MACE-MPA-0 (machine-learned potential) gives ordered KSe0.5S0.5 (space group P6_3mc, No. 186) ((0001) biaxial strain, ε = +4.5%) a volume of 35.9 Å³ per atom. HSE06 predicts that NiGe (space group P2_13, No. 198) has a volume of 12.7 Å³ per atom. Measurements on NiGe (Pnma) find a volume of 13.40 Å³/atom (diffraction).